Computed values

crystal; symmetry; method; volume [Å³ per atom]; lab value
rhombohedral KIrSe2; R-3m; MACE-MPA-0 (machine-learned potential); 23; -
InSeF; C2/m; LDA; 20; -
cubic BaPbZr2O6; Fm-3m; SevenNet-l3i5 (machine-learned potential); 15; -
monoclinic Ti2S3Te; Pm; rev-vdW-DF2; 21; -
orthorhombic Ti2MoCo3Si3; Amm2; PBEsol; 12; -
monoclinic Sc6Zn2CS; C2/m; r2SCAN; 19; -
Sc3Rh2Al; P4/mmm; r2SCAN; 17; -
trigonal Pt7Cu2; P-31m; PBEsol; 14; -
tetragonal ZnIn2Se4; P-42m; PBEsol; 27; ZnIn2Se4 (I-4): volume = 26.60 Å³/atom (diffraction)
orthorhombic Al2In2NPAs2; Pmm2; PBEsol; 21; -
monoclinic La3PdZn; C2/m; PBEsol; 26; -
monoclinic Ag4Zn2TiGeSe8; C2; HSE06; 25; -